DFT results

InTaO4 [C2/m] | DFT (PBEsol) | lowest optical-branch frequency at the BZ center (negative for an imaginary mode): 32.22 cm-1 | average ε$_{∞}$: 4.089 | direction-averaged n(0): 2.022
Ni$_{2}$PtMo [I$\bar{4}$m2, tetragonal] | MACE-MPA-0 (machine-learned potential) | heat of formation: -0.20 eV atom⁻¹
Ni2GeS4 [I-42m] | DFT (r2SCAN) (remark: doubtful: a missing or small moment may come from starting with too little spin, or none) | calculated band gap: 0.00 eV
ordered In$_{2}$Se$_{1.5}$S$_{1.5}$ [Cm, monoclinic] | optB88-vdW (remark: doubtful) | direction-averaged hole mass m$_{h}$ (harmonic mean): 0.693 m₀
Hf$_{2}$LaNaO$_{6}$ [R3, rhombohedral] | hybrid DFT (HSE06) | bulk modulus B$_{0}$: 149 GPa
calcium wolframate (CaWO$_{4}$) [P2/c, monoclinic] | r2SCAN+D3(BJ)-ATM | V/N: 12.5 A^3/atom [experimental value: CaWO4 (I41/a): volume = 13.02 Å³/atom (298 K, diffraction)]
ordered Hf$_{0.5}$Zr$_{0.5}$Zn [P4/mmm, tetragonal] | HISS | bulk modulus B$_{0}$: 119 GPa
Sn$_{2}$VTa [I4mm, tetragonal] | DFT (r2SCAN) (remark: without LO-TO splitting) | highest Γ-point phonon frequency: 224 cm-1
Al$_{3}$GaP$_{2}$Sb$_{2}$ [P$\bar{4}$m2, tetragonal], +1% uniaxial strain along [001] | r2SCAN+D4+SOC | V/N: 24.3 A^3/atom
In4O4I3Br [Cm] | HSE06+D3(BJ) | heat of formation: -1.31 eV atom⁻¹
Sn$_{2}$HfS$_{4}$Se$_{2}$ [Cm, monoclinic], +2.4% biaxial strain in the (001) plane | r2SCAN+D3(BJ) | V/N: 24.8 A^3/atom
Ti4CoPd [P4/mmm] | DFT (r2SCAN) (remark: without LO-TO splitting) | highest Γ-point phonon frequency: 329 cm-1
AgCsF$_{2}$ [R$\bar{3}$m, rhombohedral], on the lattice of RbAgF2 | DFT (r2SCAN) (remark: without LO-TO splitting) | highest Γ-point phonon frequency: 537 cm-1
MgPb$_{3}$S$_{4}$ [Amm2, orthorhombic] | DFT-LDA | direction-averaged hole mass m$_{h}$ (harmonic mean): 0.198 m₀
ZnCd$_{2}$S$_{3}$ [Imm2, orthorhombic] | DFT (PBEsol) | lowest optical-branch frequency at the BZ center (negative for an imaginary mode): 54.19 cm-1 | κ$_{l}$,avg (300 K): 10.91 W/(m K) | Tr(κ$_{L}$)/3 at 300 K with zero isotopic mass variance: 11.49 W/(m K)
Ag$_{2}$SrSe$_{2}$ [P$\bar{3}$m1, trigonal], on the lattice of SrAg2S2 | DFT-LDA | calculated band gap: 0.43 eV
Au$_{3}$Ru [Pm$\bar{3}$m, cubic] | hybrid DFT (HSE06) | calculated band gap: 0.00 eV
WMoIrCo [Pmmm], +2.4% biaxial strain in the (001) plane | optPBE-vdW | D(E) averaged from about 0.2 eV below to about 0.2 eV above E$_{F}$: 0.598 states/eV per atom | mean Fermi speed: 5.382 10⁵ m/s | total energy per atom referenced to zero strain: 23.91 meV per atom | avg. in-plane stress (+ = tension): 11.03 GPa
Fe$_{3}$Cd$_{2}$Si [R$\bar{3}$m, rhombohedral], +2.4% biaxial strain in the (0001) plane, other dimensions held | SevenNet-0 (machine-learned potential) (remark: without LO-TO splitting) | highest Γ-point phonon frequency: 372 cm-1
Al$_{3}$Rh [P6$_{3}$/mmc, hexagonal], on the lattice of CoAl3 | r2SCAN+rVV10 | D(E) averaged from about 0.2 eV below to about 0.2 eV above E$_{F}$: 0.160 states/eV per atom
ordered Sn$_{0.125}$Ge$_{0.75}$Si$_{0.125}$ [I$\bar{4}$, tetragonal], +1% biaxial strain in the (001) plane | hybrid DFT (HSE06) | calculated E$_{g}$ (direct): 0.612 eV | total energy per atom referenced to zero strain: 1.956 meV per atom | avg. in-plane stress (+ = tension): 1.289 GPa
CsHF [C2/m, monoclinic], +1.5% uniaxial strain along [100] | DFT (PBEsol) (remark: doubtful) | c: 8.529 Å | ⟨ε$_{⊥}$⟩: -0.274 %
ScIn3Se6 [R3m] | rVV10 | lowest optical-branch frequency at the BZ center (negative for an imaginary mode): -72.63 cm-1
Sc$_{3}$LuO$_{6}$ [R3, rhombohedral] | DFT (r2SCAN) | D$_{calc}$: 5.563 g cm⁻³ | average nearest-neighbor distance: 2.076 Å | lattice parameter along the a axis: 5.408 Å | c: 14.35 Å | average nearest-neighbor distance at the 3-coordinate Lu site: 2.159 Å